{"formula": "La2Ti2O7", "sg": "Fd-3m", "case": "on the lattice of La2Hf2O7", "xc": "DFT-r2SCAN", "calculated lowest direct bandgap [eV]": 3.036, "lab value": "unstrained La2Ti2O7 (P21): optical gap 4.0 eV"}
{"formula": "AlBiO3", "sg": "I4/mcm, No. 140", "case": "at 16 GPa", "xc": "HSE06@PBE", "calculated lowest direct bandgap [eV]": 2.744}
{"formula": "Al2Ga2SbAs3", "sg": "Amm2, No. 38", "case": "-0.75% uniaxial deformation along [010]", "xc": "DFT-r2SCAN", "calculated lowest direct bandgap [eV]": 0.699}
{"formula": "GaP", "sg": "R-3m, No. 166", "xc": "MS2", "calculated lowest direct bandgap [eV]": 1.598, "lab value": "GaP (F-43m): smallest direct gap 2.77 eV (298 K, spectroscopic ellipsometry)"}
{"formula": "Zn3MgO4", "sg": "P3m1, No. 156", "xc": "WC", "calculated lowest direct bandgap [eV]": 1.131, "lab value": "Zn3MgO4 (alloy, P63mc): band gap 3.83 eV (film, optical absorption)"}
{"formula": "Ta2LuYO8", "sg": "P2, No. 3", "xc": "SCAN", "calculated lowest direct bandgap [eV]": 4.876}
{"formula": "ScYO3", "sg": "P3m1, No. 156", "xc": "DFT (LDA)", "calculated lowest direct bandgap [eV]": 3.979}
{"formula": "Hf2SrCaO6", "sg": "P4/mmm, No. 123", "xc": "DFT-PBEsol", "calculated lowest direct bandgap [eV]": 3.737}